Relaxed structures from a DFT study of Bi on S's site in Sb2S3 (Pnma)

They can include metastable forms and reference structures, such as a clean host or a free molecule. Learned potentials proposed many of the starting structures, and made any amorphous part.

A periodic cell (1 Bi, 35 S and 24 Sb atoms, charge +6, net moment 1 μB), relaxed in DD-RSH-CAM with forces of up to 0.15 eV/Å left:
60
Lattice="0 0 -11.2231 0 -11.4668 0 -11.522 0 0" pbc="T T T"
Sb -9.469 -6.705 -10.25
Sb -5.761 -6.668 -10.211
Sb -1.901 -6.741 -10.166
S -1.928 -1.523 -10.224
S -9.618 -1.316 -10.216
S -5.739 -1.323 -10.177
S -5.782 -9.095 -9.757
S -9.571 -9.084 -9.666
S -1.87 -9.047 -9.403
Sb -3.895 -2.616 -8.973
Sb -11.441 -2.548 -8.98
Sb -7.687 -2.426 -9.037
S -11.426 -6.231 -8.573
S -7.629 -6.26 -8.549
S -3.891 -6.248 -8.546
Sb -11.432 -8.459 -7.465
S -3.741 -0.667 -7.359
S -7.693 -0.599 -7.306
S -0.063 -0.589 -7.33
Sb -3.86 -8.483 -7.221
Sb -7.651 -8.427 -6.941
S -1.886 -3.728 -6.861
S -5.753 -3.568 -6.637
S -9.575 -3.518 -6.611
S -1.862 -7.623 -5.995
S -9.604 -7.319 -5.956
S -5.697 -7.248 -5.9
Sb -1.894 -1.593 -5.813
Sb -9.559 -1.271 -5.606
Sb -5.717 -1.298 -5.618
Sb -3.983 -4.647 -5.079
Sb -11.333 -4.67 -5.044
S -4.108 -10.196 -4.81
Sb -7.656 -4.641 -4.823
S -7.612 -9.906 -4.465
Bi -1.661 -10.084 -4.235
S -0.109 -2.452 -4.001
S -3.707 -2.414 -4.042
S -7.675 -2.356 -3.891
Sb -5.67 -8.819 -3.35
S -5.711 -5.172 -3.153
S -9.598 -5.225 -3.138
Sb -9.356 -8.752 -3.039
S -1.86 -5.266 -3.034
Sb -1.857 -7.589 -2.51
S -9.714 -10.898 -1.885
S -1.905 -11.025 -1.812
S -5.654 -10.862 -1.804
Sb -9.597 -3.193 -1.65
Sb -5.72 -3.164 -1.641
S -7.718 -7.997 -1.28
Sb -1.887 -3.087 -1.207
S -11.502 -7.85 -0.971
S -3.755 -7.866 -0.993
S -7.646 -4.183 -0.392
S -3.855 -4.294 -0.268
S -11.444 -4.273 -0.212
Sb -11.465 -10.264 -0.136
Sb -3.826 -10.262 -0.144
Sb -7.581 -10.21 -0.099

A periodic cell (1 Bi, 35 S and 24 Sb atoms, charge +5), relaxed in DD-RSH-CAM with forces of up to 0.20 eV/Å left:
60
Lattice="0 0 -11.2231 0 -11.4668 0 -11.522 0 0" pbc="T T T"
Sb -9.477 -6.713 -10.262
S -9.614 -1.325 -10.253
Sb -5.758 -6.673 -10.216
Sb -1.903 -6.741 -10.174
S -1.934 -1.513 -10.219
S -5.758 -1.335 -10.216
S -5.784 -9.108 -9.754
S -9.576 -9.094 -9.671
S -1.871 -9.05 -9.404
Sb -7.695 -2.421 -9.056
Sb -11.442 -2.506 -8.953
Sb -3.904 -2.573 -8.943
S -7.634 -6.281 -8.558
S -11.424 -6.23 -8.578
S -3.895 -6.252 -8.55
Sb -11.444 -8.453 -7.465
S -3.797 -0.636 -7.364
S -7.688 -0.604 -7.318
S -0.01 -0.574 -7.342
Sb -3.853 -8.487 -7.207
Sb -7.652 -8.443 -6.94
S -1.884 -3.606 -6.8
S -5.755 -3.57 -6.641
S -9.574 -3.517 -6.616
S -1.86 -7.611 -6.001
S -9.602 -7.332 -5.955
S -5.704 -7.253 -5.902
Sb -1.9 -1.456 -5.727
Sb -9.56 -1.27 -5.616
Sb -5.711 -1.299 -5.627
Sb -3.969 -4.625 -5.07
Sb -11.343 -4.652 -5.04
S -4.085 -10.183 -4.811
Sb -7.653 -4.653 -4.826
S -7.606 -9.897 -4.452
Bi -1.621 -10.172 -4.239
S -0.072 -2.464 -3.985
S -3.747 -2.421 -4.019
S -7.679 -2.383 -3.885
Sb -5.65 -8.813 -3.353
S -5.713 -5.214 -3.164
S -9.592 -5.26 -3.146
Sb -9.355 -8.733 -3.031
S -1.869 -5.251 -3.036
Sb -1.879 -7.593 -2.547
S -9.719 -10.89 -1.894
S -1.908 -11.052 -1.814
S -5.652 -10.859 -1.809
Sb -9.584 -3.225 -1.665
Sb -5.713 -3.201 -1.655
S -7.713 -8.001 -1.268
Sb -1.88 -3.101 -1.218
S -3.757 -7.861 -0.971
S 0 -7.852 -0.974
S -7.64 -4.221 -0.392
S -3.844 -4.302 -0.268
S -11.445 -4.284 -0.225
Sb -11.47 -10.265 -0.137
Sb -3.836 -10.261 -0.139
Sb -7.582 -10.223 -0.094

A periodic cell (1 Bi, 35 S and 24 Sb atoms, charge +4, net moment 1 μB), relaxed in DD-RSH-CAM with forces of up to 0.12 eV/Å left:
60
Lattice="0 0 -11.2231 0 -11.4668 0 -11.522 0 0" pbc="T T T"
Sb -0.009 -10.152 -10.972
Sb -9.614 -6.817 -10.436
Sb -1.915 -6.816 -10.422
Sb -5.773 -6.701 -10.286
S -9.602 -1.422 -10.268
S -1.947 -1.417 -10.272
S -5.78 -1.341 -10.193
S -5.771 -9.21 -9.698
S -9.584 -9.123 -9.514
S -1.956 -9.117 -9.499
Sb -7.703 -2.521 -9.029
Sb -3.836 -2.509 -9.037
Sb -0.009 -2.505 -9.043
S -7.648 -6.331 -8.67
S -3.893 -6.318 -8.67
S -0.004 -6.215 -8.73
S -0.003 -0.523 -7.485
S -7.697 -0.526 -7.405
S -3.815 -0.523 -7.408
Sb -11.518 -8.245 -7.31
Sb -7.675 -8.354 -6.953
Sb -3.833 -8.345 -6.976
S -9.641 -3.526 -6.67
S -1.85 -3.525 -6.658
S -5.748 -3.427 -6.627
S -9.637 -7.193 -5.975
S -1.873 -7.218 -5.961
S -5.749 -7.123 -5.884
Sb -9.504 -1.261 -5.872
Sb -1.998 -1.248 -5.879
Sb -5.76 -1.243 -5.543
Sb -11.502 -4.685 -4.878
Sb -7.624 -4.546 -4.924
Sb -3.85 -4.548 -4.925
S -7.733 -9.793 -4.503
S -3.848 -9.786 -4.499
S -7.702 -2.28 -3.964
S -3.812 -2.284 -3.962
Bi 0.001 -11.211 -3.685
S -11.502 -2.491 -3.71
Sb -5.791 -8.741 -3.329
S -9.53 -5.274 -3.151
S -1.962 -5.269 -3.151
S -5.748 -5.155 -3.166
Sb -9.467 -8.64 -2.981
Sb -2.118 -8.644 -2.99
S -9.677 -10.89 -1.878
S -1.856 -10.886 -1.893
S -5.783 -10.834 -1.816
Sb -9.578 -3.29 -1.623
Sb -1.904 -3.282 -1.629
Sb -5.742 -3.214 -1.595
S -7.777 -8 -1.14
S -3.774 -8.005 -1.135
S -0.006 -7.976 -0.919
S -11.5 -4.312 -0.333
S -7.595 -4.296 -0.279
S -3.877 -4.289 -0.286
Sb -7.561 -10.235 -0.034
Sb -3.997 -10.234 -0.032

A periodic cell (1 Bi, 35 S and 24 Sb atoms, charge +3), relaxed in DD-RSH-CAM with forces of up to 0.18 eV/Å left:
60
Lattice="0 0 -11.2231 0 -11.4668 0 -11.522 0 0" pbc="T T T"
Sb -11.462 -10.327 -11.175
Sb -3.768 -10.316 -11.221
Sb -1.902 -6.981 -10.553
Sb -9.636 -6.894 -10.445
Sb -5.738 -6.814 -10.348
S -1.921 -1.56 -10.204
S -9.581 -1.462 -10.192
S -5.773 -1.438 -10.206
S -5.823 -9.19 -9.66
S -1.892 -9.173 -9.458
S -9.57 -9.146 -9.417
Sb -7.673 -2.531 -8.976
Sb -11.429 -2.558 -8.858
Sb -3.887 -2.581 -8.88
S -11.472 -6.285 -8.737
S -7.631 -6.285 -8.685
S -3.886 -6.303 -8.738
Sb -11.294 -8.38 -7.465
S -7.644 -0.589 -7.372
S -3.81 -0.582 -7.421
S -11.509 -0.538 -7.407
Sb -3.87 -8.331 -7.191
Sb -7.598 -8.292 -7.149
S -1.905 -3.489 -6.706
S -9.56 -3.447 -6.657
S -5.712 -3.461 -6.617
S -9.563 -7.321 -5.978
S -1.959 -7.242 -6.031
S -5.697 -7.212 -5.868
Sb -1.882 -1.268 -5.693
Sb -9.538 -1.231 -5.635
Sb -5.709 -1.172 -5.647
Sb -11.368 -4.604 -4.954
Sb -3.886 -4.402 -5.033
Sb -7.63 -4.597 -4.803
S -3.873 -10.161 -4.673
S -7.619 -10.013 -4.475
S -11.51 -2.383 -3.953
S -7.664 -2.306 -3.917
S -3.792 -2.248 -3.927
Bi -1.444 -9.742 -3.771
Sb -2.911 -7.236 -3.564
Sb -5.686 -8.997 -3.325
S -5.737 -5.165 -3.155
S -9.557 -5.237 -3.144
S -1.676 -5.185 -3.091
Sb -9.36 -8.964 -2.974
S -9.683 -11.063 -1.786
S -1.861 -11.103 -1.651
S -5.653 -10.997 -1.748
Sb -9.573 -3.228 -1.606
Sb -5.726 -3.197 -1.612
S -7.764 -8.168 -1.2
Sb -1.869 -3.088 -1.21
S -3.776 -8.035 -0.954
S -11.495 -8.07 -0.939
S -7.644 -4.276 -0.362
S -3.824 -4.348 -0.33
S -11.431 -4.324 -0.238
Sb -7.5 -10.408 -0.074

A periodic cell (1 Bi, 35 S and 24 Sb atoms, charge +2, net moment 1 μB), relaxed in DD-RSH-CAM:
60
Lattice="0 0 -11.2231 0 -11.4668 0 -11.522 0 0" pbc="T T T"
Sb -11.517 -10.34 -11.192
Sb -3.907 -10.203 -11.204
Sb -1.879 -6.931 -10.572
Sb -9.579 -6.882 -10.454
Sb -5.673 -6.844 -10.454
S -1.925 -1.464 -10.166
S -9.59 -1.439 -10.158
S -5.771 -1.411 -10.158
S -5.679 -9.182 -9.57
S -1.931 -9.131 -9.471
S -9.59 -9.095 -9.359
Sb -11.514 -2.53 -8.928
Sb -7.676 -2.522 -8.908
Sb -3.846 -2.546 -8.939
S -3.857 -6.24 -8.756
S -7.595 -6.303 -8.724
S -0.007 -6.241 -8.735
Sb -11.389 -8.322 -7.475
S -3.822 -0.564 -7.372
S -0.011 -0.55 -7.359
Sb -3.932 -8.263 -7.301
S -7.668 -0.547 -7.346
Sb -7.663 -8.261 -7.15
S -1.896 -3.531 -6.669
S -9.575 -3.461 -6.607
S -5.733 -3.443 -6.588
S -1.973 -7.174 -6.068
S -9.616 -7.288 -5.964
S -5.748 -7.162 -5.905
Sb -1.944 -1.294 -5.735
Sb -9.551 -1.231 -5.632
Sb -5.763 -1.2 -5.614
Sb -7.621 -4.554 -4.879
Sb -11.454 -4.576 -4.844
Sb -3.827 -4.546 -4.845
S -4.012 -10.008 -4.562
S -7.766 -9.963 -4.469
Bi -0.547 -10.409 -3.935
S -11.514 -2.323 -3.884
S -7.667 -2.298 -3.904
S -3.797 -2.283 -3.893
Sb -2.454 -8.207 -3.841
Sb -5.846 -8.879 -3.35
S -9.558 -5.218 -3.122
S -5.736 -5.173 -3.112
S -1.87 -5.16 -3.111
Sb -9.499 -8.858 -3.019
S -1.644 -11.124 -1.764
S -9.568 -10.961 -1.686
S -5.793 -10.879 -1.73
Sb -9.562 -3.239 -1.583
Sb -5.728 -3.202 -1.572
Sb -1.872 -3.176 -1.565
S -7.761 -8.074 -1.001
S -3.794 -7.994 -0.992
S -11.48 -8.052 -0.914
S -11.476 -4.28 -0.302
S -7.636 -4.287 -0.311
S -3.822 -4.276 -0.308
Sb -7.636 -10.354 -0.032

A periodic cell (1 Bi, 35 S and 24 Sb atoms, charge +1), relaxed in DD-RSH-CAM:
60
Lattice="0 0 -11.2231 0 -11.4668 0 -11.522 0 0" pbc="T T T"
Sb -3.903 -10.141 -11.178
Sb -1.862 -6.897 -10.497
Sb -9.522 -6.874 -10.425
Sb -5.691 -6.844 -10.45
S -9.613 -1.453 -10.17
S -5.801 -1.451 -10.193
S -1.957 -1.46 -10.18
S -5.604 -9.162 -9.489
S -1.901 -9.108 -9.431
S -9.581 -9.058 -9.278
Sb -3.876 -2.567 -8.967
Sb -7.702 -2.556 -8.934
Sb -0.024 -2.533 -8.95
S -7.562 -6.289 -8.657
S -3.817 -6.22 -8.699
S -0.007 -6.226 -8.667
Sb -11.394 -8.326 -7.454
S -7.69 -0.58 -7.377
S -3.884 -0.594 -7.412
S -0.029 -0.567 -7.372
Sb -3.885 -8.248 -7.293
Sb -7.641 -8.277 -7.14
S -1.936 -3.564 -6.68
S -9.604 -3.493 -6.635
S -5.76 -3.476 -6.606
S -1.949 -7.17 -5.989
S -9.581 -7.303 -5.927
S -5.732 -7.188 -5.86
Sb -9.587 -1.26 -5.665
Sb -1.998 -1.32 -5.742
Sb -5.794 -1.226 -5.647
Sb -11.495 -4.582 -4.871
Sb -7.654 -4.581 -4.877
Sb -3.856 -4.58 -4.858
S -7.764 -10.047 -4.5
S -4.012 -10.031 -4.529
Bi -0.387 -10.419 -4.061
S -7.694 -2.319 -3.919
S -3.855 -2.328 -3.893
S -0.01 -2.328 -3.912
Sb -2.361 -8.309 -3.813
Sb -5.881 -8.882 -3.397
Sb -9.552 -8.8 -3.195
S -9.592 -5.207 -3.131
S -5.771 -5.197 -3.114
S -1.893 -5.167 -3.123
S -1.528 -11.046 -1.839
S -9.497 -10.855 -1.682
S -5.802 -10.84 -1.684
Sb -9.585 -3.229 -1.6
Sb -5.748 -3.209 -1.596
Sb -1.895 -3.173 -1.596
S -11.432 -7.994 -0.885
S -3.804 -7.937 -0.949
S -7.667 -7.992 -0.816
S -11.502 -4.271 -0.324
S -7.663 -4.294 -0.327
S -3.83 -4.279 -0.34
Sb -11.462 -10.311 -0.043
Sb -7.631 -10.306 0

A periodic cell (1 Bi, 35 S and 24 Sb atoms, net moment 1 μB), relaxed in DD-RSH-CAM with forces of up to 0.11 eV/Å left:
60
Lattice="0 0 -11.2231 0 -11.4668 0 -11.522 0 0" pbc="T T T"
Sb -0.018 -10.195 -11.196
Sb -7.69 -10.245 -11.148
Sb -3.867 -10.244 -11.144
Sb -9.595 -6.852 -10.421
Sb -5.761 -6.858 -10.368
Sb -1.932 -6.858 -10.413
S -9.631 -1.475 -10.212
S -5.79 -1.476 -10.223
S -1.953 -1.483 -10.214
S -9.639 -9.089 -9.406
S -1.894 -9.093 -9.391
S -5.762 -9.084 -9.318
Sb -7.706 -2.561 -8.981
Sb -3.87 -2.571 -8.984
Sb -0.026 -2.594 -8.987
S -0.006 -6.16 -8.69
S -7.709 -6.219 -8.635
S -3.811 -6.213 -8.628
S -7.681 -0.581 -7.438
S -3.875 -0.587 -7.442
S -0.018 -0.628 -7.436
Sb -11.501 -8.171 -7.219
Sb -7.664 -8.229 -7.167
Sb -3.834 -8.232 -7.177
S -9.597 -3.539 -6.685
S -1.933 -3.546 -6.694
S -5.766 -3.469 -6.642
S -9.592 -7.162 -5.887
S -5.749 -7.191 -5.877
S -1.894 -7.203 -5.864
Sb -9.587 -1.291 -5.728
Sb -1.969 -1.301 -5.74
Sb -5.775 -1.211 -5.697
Sb -11.517 -4.603 -4.908
Sb -7.672 -4.597 -4.91
Sb -3.84 -4.6 -4.902
Bi -0.027 -10.267 -4.635
S -7.671 -10.03 -4.503
S -3.924 -10.046 -4.502
S -0.008 -2.321 -3.977
S -7.69 -2.334 -3.946
S -3.85 -2.337 -3.947
Sb -5.794 -8.945 -3.306
Sb -9.457 -8.792 -3.24
Sb -2.12 -8.828 -3.246
S -9.604 -5.186 -3.163
S -5.756 -5.197 -3.152
S -1.912 -5.189 -3.159
S -9.571 -10.8 -1.683
S -1.978 -10.816 -1.676
S -5.773 -10.869 -1.647
Sb -9.593 -3.206 -1.644
Sb -5.747 -3.217 -1.636
Sb -1.908 -3.207 -1.643
S -0.008 -7.953 -0.94
S -7.632 -7.969 -0.819
S -3.898 -7.973 -0.827
S -11.509 -4.275 -0.384
S -7.674 -4.281 -0.382
S -3.818 -4.284 -0.379

A periodic cell (1 Bi, 35 S and 24 Sb atoms, charge -1), relaxed in DD-RSH-CAM:
60
Lattice="0 0 -11.2231 0 -11.4668 0 -11.522 0 0" pbc="T T T"
Sb -0.032 -10.167 -11.154
Sb -7.719 -10.228 -11.112
Sb -3.851 -10.229 -11.149
Sb -5.75 -6.892 -10.425
Sb -9.653 -6.818 -10.34
Sb -1.846 -6.812 -10.337
S -9.618 -1.496 -10.223
S -5.785 -1.498 -10.24
S -1.948 -1.499 -10.219
S -9.625 -9.102 -9.406
S -1.903 -9.104 -9.424
S -5.745 -9.049 -9.268
Sb -7.695 -2.584 -8.996
Sb -3.869 -2.587 -8.997
Sb -0.018 -2.644 -9.014
S -11.519 -6.095 -8.724
S -7.724 -6.187 -8.632
S -3.775 -6.189 -8.626
S -0.009 -0.656 -7.456
S -7.675 -0.597 -7.464
S -3.866 -0.602 -7.463
Sb -7.664 -8.202 -7.193
Sb -3.832 -8.204 -7.191
Sb -11.502 -8.339 -6.965
S -9.592 -3.552 -6.706
S -1.924 -3.555 -6.711
S -5.76 -3.482 -6.665
S -5.745 -7.18 -5.888
S -9.576 -7.155 -5.843
S -1.898 -7.165 -5.833
Sb -9.602 -1.293 -5.74
Sb -1.938 -1.3 -5.749
Sb -5.772 -1.222 -5.728
Sb -11.511 -4.612 -4.954
Sb -7.67 -4.596 -4.92
Sb -3.839 -4.598 -4.91
Bi -0.013 -10.29 -4.618
S -7.662 -10.069 -4.509
S -3.915 -10.067 -4.505
S -7.679 -2.332 -3.97
S -3.848 -2.333 -3.966
S -0.002 -2.326 -4.019
Sb -5.789 -9.002 -3.253
Sb -2.116 -8.841 -3.255
Sb -9.445 -8.852 -3.222
S -9.596 -5.171 -3.181
S -5.752 -5.195 -3.162
S -1.905 -5.169 -3.177
Sb -9.572 -3.177 -1.677
Sb -5.74 -3.197 -1.656
Sb -1.909 -3.175 -1.674
S -5.773 -10.921 -1.642
S -9.539 -10.82 -1.629
S -1.986 -10.814 -1.649
S -11.517 -7.949 -0.929
S -7.6 -7.98 -0.819
S -3.928 -7.977 -0.849
S -7.667 -4.275 -0.413
S -3.81 -4.277 -0.411
S -11.501 -4.246 -0.431

A periodic cell (36 S and 24 Sb atoms), relaxed in HSE06:
60
Lattice="0 0 -11.2231 0 -11.4668 0 -11.522 0 0" pbc="T T T"
Sb -3.902 -10.282 -11.221
Sb -9.579 -6.937 -10.494
Sb -5.741 -6.936 -10.493
Sb -1.901 -6.926 -10.482
S -9.621 -1.463 -10.152
S -5.777 -1.462 -10.149
S -1.931 -1.459 -10.143
S -9.609 -9.168 -9.495
S -5.758 -9.167 -9.502
S -1.93 -9.176 -9.515
Sb -0.013 -2.553 -8.918
Sb -7.692 -2.532 -8.896
Sb -3.859 -2.532 -8.893
S -7.681 -6.277 -8.762
S -3.824 -6.273 -8.759
S -0.009 -6.273 -8.754
S -7.688 -0.558 -7.364
S -3.845 -0.559 -7.358
S -0.002 -0.575 -7.364
Sb -11.515 -8.241 -7.211
Sb -7.676 -8.247 -7.208
Sb -3.831 -8.24 -7.203
S -9.595 -3.451 -6.591
S -5.758 -3.447 -6.601
S -1.915 -3.449 -6.597
S -9.592 -7.178 -5.962
S -5.746 -7.17 -5.966
S -1.907 -7.184 -5.945
Sb -9.612 -1.2 -5.638
Sb -5.765 -1.208 -5.625
Sb -1.915 -1.207 -5.633
Sb -7.663 -4.554 -4.855
Sb -3.811 -4.556 -4.857
Sb -11.5 -4.556 -4.845
S -7.704 -10.035 -4.564
S -0.025 -10.046 -4.553
S -3.87 -10.04 -4.548
S -11.518 -2.306 -3.881
S -7.674 -2.32 -3.873
S -3.84 -2.315 -3.882
Sb -9.629 -8.981 -3.302
Sb -5.786 -8.982 -3.285
Sb -1.944 -8.986 -3.285
S -9.593 -5.198 -3.12
S -5.742 -5.205 -3.119
S -1.906 -5.192 -3.119
S -9.613 -10.949 -1.759
S -5.794 -10.956 -1.745
S -1.934 -10.955 -1.748
Sb -9.577 -3.224 -1.583
Sb -5.74 -3.232 -1.604
Sb -1.906 -3.216 -1.579
S -7.693 -8.051 -1
S -3.862 -8.061 -1.015
S -0.005 -8.058 -1.02
S -11.504 -4.282 -0.317
S -7.658 -4.293 -0.336
S -3.819 -4.29 -0.329
Sb -7.747 -10.297 -0.026
Sb -0.062 -10.284 -0.018

A periodic cell (1 Bi, 35 S and 24 Sb atoms, charge +6, atomic moments summing to 0.7 μB), relaxed in r2SCAN+rVV10:
60
Lattice="0 0 -11.2231 0 -11.4668 0 -11.522 0 0" pbc="T T T"
Sb -9.47 -6.694 -10.248
Sb -5.764 -6.664 -10.21
Sb -1.905 -6.746 -10.171
S -1.931 -1.498 -10.209
S -9.617 -1.312 -10.234
S -5.743 -1.322 -10.194
S -5.787 -9.11 -9.747
S -9.563 -9.091 -9.647
S -1.872 -9.07 -9.381
Sb -11.437 -2.563 -8.982
Sb -3.9 -2.641 -8.978
Sb -7.688 -2.44 -9.047
S -11.431 -6.22 -8.554
S -7.631 -6.235 -8.534
S -3.892 -6.241 -8.531
Sb -11.432 -8.477 -7.466
S -3.763 -0.649 -7.392
S -0.049 -0.562 -7.356
S -7.695 -0.573 -7.325
Sb -3.86 -8.508 -7.2
Sb -7.653 -8.446 -6.921
S -1.885 -3.7 -6.864
S -5.754 -3.569 -6.641
S -9.58 -3.517 -6.617
S -1.858 -7.622 -5.979
S -9.604 -7.311 -5.935
S -5.7 -7.236 -5.881
Sb -1.898 -1.538 -5.806
Sb -9.568 -1.25 -5.604
Sb -5.713 -1.278 -5.62
Sb -3.971 -4.658 -5.07
Sb -11.355 -4.679 -5.043
S -4.084 -10.201 -4.809
Sb -7.661 -4.641 -4.817
S -7.61 -9.934 -4.479
Bi -1.609 -10.119 -4.258
S -3.719 -2.403 -4.029
S -0.1 -2.436 -3.996
S -7.679 -2.334 -3.874
Sb -5.667 -8.803 -3.357
Sb -9.378 -8.76 -3.061
S -9.605 -5.236 -3.122
S -5.715 -5.181 -3.131
S -1.86 -5.247 -3.037
Sb -1.85 -7.59 -2.534
S -9.721 -10.935 -1.916
S -1.894 -11.064 -1.823
S -5.655 -10.889 -1.826
Sb -9.6 -3.174 -1.641
Sb -5.721 -3.139 -1.632
S -7.719 -7.985 -1.299
Sb -1.887 -3.039 -1.202
S -11.491 -7.865 -0.972
S -3.757 -7.882 -1.002
S -7.648 -4.185 -0.381
S -3.846 -4.293 -0.272
S -11.453 -4.272 -0.205
Sb -11.461 -10.299 -0.13
Sb -3.823 -10.293 -0.15
Sb -7.58 -10.218 -0.113

A periodic cell (36 S and 24 Sb atoms), relaxed in DD-RSH-CAM:
60
Lattice="0 0 -11.2231 0 -11.4668 0 -11.522 0 0" pbc="T T T"
Sb -9.591 -6.933 -10.487
Sb -5.75 -6.933 -10.49
Sb -1.909 -6.926 -10.483
S -9.625 -1.46 -10.149
S -5.781 -1.457 -10.148
S -1.935 -1.457 -10.144
S -9.613 -9.17 -9.492
S -5.764 -9.17 -9.498
S -1.931 -9.176 -9.506
Sb -0.017 -2.557 -8.917
Sb -7.695 -2.537 -8.895
Sb -3.863 -2.537 -8.893
S -7.687 -6.277 -8.756
S -3.83 -6.272 -8.755
S -0.009 -6.271 -8.749
S -7.691 -0.559 -7.36
S -3.848 -0.561 -7.357
S -0.006 -0.578 -7.362
Sb -11.516 -8.244 -7.205
Sb -7.677 -8.249 -7.205
Sb -3.832 -8.243 -7.202
S -9.598 -3.456 -6.589
S -5.76 -3.452 -6.597
S -1.917 -3.455 -6.593
S -5.749 -7.172 -5.956
S -9.593 -7.179 -5.949
S -1.909 -7.182 -5.939
Sb -9.615 -1.201 -5.634
Sb -5.767 -1.208 -5.622
Sb -1.918 -1.207 -5.63
Sb -7.669 -4.559 -4.853
Sb -3.817 -4.56 -4.856
Sb -11.504 -4.56 -4.843
S -0.031 -10.05 -4.554
S -7.709 -10.038 -4.563
S -3.872 -10.042 -4.552
S -7.678 -2.32 -3.869
S -3.841 -2.316 -3.876
S 0 -2.306 -3.877
Sb -9.633 -8.979 -3.299
Sb -5.79 -8.982 -3.284
Sb -1.948 -8.982 -3.286
S -9.595 -5.199 -3.113
S -5.747 -5.205 -3.113
S -1.908 -5.195 -3.114
S -9.618 -10.951 -1.754
S -5.791 -10.957 -1.744
S -1.937 -10.956 -1.745
Sb -9.579 -3.219 -1.581
Sb -5.743 -3.228 -1.599
Sb -1.906 -3.214 -1.576
S -7.695 -8.051 -1.001
S -3.863 -8.057 -1.01
S -0.009 -8.055 -1.018
S -11.503 -4.283 -0.309
S -7.661 -4.293 -0.326
S -3.82 -4.292 -0.322
Sb -7.738 -10.295 -0.018
Sb -3.894 -10.285 0.001
Sb -0.052 -10.287 -0.016
